DFT results

Calculations on Hg2Cd3SeS4 [I-4m2] with HSE06 yield a theoretical min. direct gap of 1.01 eV.

With HSE06, we obtain for Ba2Sr5B4S13 [C2/c] a theoretical min. direct gap of 3.45 eV and a theoretical E_gap with SO coupling of 3.44 eV.

Measurements on Ca2Si (Pnma) find a band gap of 0.9 eV (298 K). With HSE06, we obtain for Ca2Si [Fm-3m] a theoretical min. direct gap of 1.06 eV.

Calculations on KCu₃Se₂ [C2/m, No. 12] with HSE06 yield a theoretical min. direct gap of 1.07 eV and a theoretical E_gap with SO coupling of 1.02 eV.

When Sr3Al2O6 (Pa-3) is measured, the band gap is 6.3 eV. With HSE06, we obtain for Sr₃Al₂O₆ [I4/mmm, No. 139] a theoretical min. direct gap of 3.86 eV.

In the lab, Cu3NbSe4 (P-43m) shows a smallest direct gap of 2.45 eV (powder, optical absorption). Calculations on sulvanite Cu₃NbSe₄ with HSE06 yield a theoretical min. direct gap of 2.74 eV.

Calculations on CuVO₃ [C2/c, No. 15] with HSE06 yield a theoretical min. direct gap of 1.63 eV.

When Zn2GeO4 (R-3) is measured, the band gap is 4.4 eV (powder, diffuse reflectance). When Zn2GeO4 (willemite, R-3) is measured, the band gap is 4.6 eV. Calculations on tetragonal spinel Zn₂GeO₄ with HSE06 yield a theoretical min. direct gap of 3.76 eV and a theoretical E_gap with SO coupling of 3.74 eV.

With HSE06, we obtain for Ba2H3I [P-3m1] a theoretical min. direct gap of 3.55 eV and a theoretical E_gap with SO coupling of 3.15 eV.

Calculations on ZnBe₂S₃ [Cc, No. 9] with HSE06 yield a theoretical min. direct gap of 4.36 eV.

With r2SCAN+U+rVV10, we obtain for O1-NiO₂ a theoretical min. direct gap of 1.68 eV.

With HSE06, we obtain for ZnC₄H₂O₄·2H₂O [Cc, No. 9] a theoretical min. direct gap of 5.02 eV.

With HSE06, we obtain for K3BrCl2 [P-3m1] a theoretical min. direct gap of 5.80 eV and a theoretical E_gap with SO coupling of 5.63 eV.

With HSE06, we obtain for SrBiFeTiO₆ [R3, No. 146] a theoretical min. direct gap of 3.67 eV.

With HSE06, we obtain for ZnIn2SnN4 [I-42m] a theoretical min. direct gap of 0.80 eV.

As measured, Na2ZnSnS4 (I-4) has a band gap of 3.1 eV (tetragonal). Calculations on kesterite Na₂ZnSnS₄ with HSE06 yield a theoretical min. direct gap of 3.10 eV.